| Crystal | Symmetry | System | Theory | Result | observed |
|---|---|---|---|---|---|
| rock-salt YN | - | uniaxial ε_[001] = +1.5%, ε$_⊥$ = 0 | PBEsol | energy at which optical absorption first reaches 10 per micrometre 0.869 eV; 589 nm reflectivity 28.55 %; index of refraction n for 589 nm light 2.865; imaginary part of the refractive index at 589 nm 1.049; index of refraction n for 193 nm light 2.501; imaginary part of the refractive index at 193 nm 1.302 | - |
| Ga$_2$Se$_3$ | Pnma | same cell size and shape as Sb$_2$Se$_3$ | PBE0-1/3 | energy at which optical absorption first reaches 10 per micrometre 3.545 eV; 589 nm reflectivity 19.71 %; index of refraction n for 589 nm light 2.597; imaginary part of the refractive index at 589 nm 0.000 | unstrained Ga2Se3 (F-43m): refractive index 2.7 (Wemple-DiDomenico fit to the index from reflectance below the gap) |
| BeCd$_3$Se$_2$Te$_2$ | Pmm2 | same cell size and shape as BeHg$_3$Se$_2$Te$_2$ | revM11 | energy at which optical absorption first reaches 10 per micrometre 6.285 eV; 589 nm reflectivity 12.01 %; index of refraction n for 589 nm light 2.061; imaginary part of the refractive index at 589 nm 0.000; index of refraction n for 193 nm light 2.651; imaginary part of the refractive index at 193 nm 0.166 | - |
| MgCdSe2 | Amm2 | +0.5% biaxial strain in the (100) plane | r2SCAN | energy at which optical absorption first reaches 10 per micrometre 3.231 eV; 589 nm reflectivity 19.52 %; index of refraction n for 589 nm light 2.575; imaginary part of the refractive index at 589 nm 0.134; index of refraction n for 193 nm light 2.267; imaginary part of the refractive index at 193 nm 1.439 | - |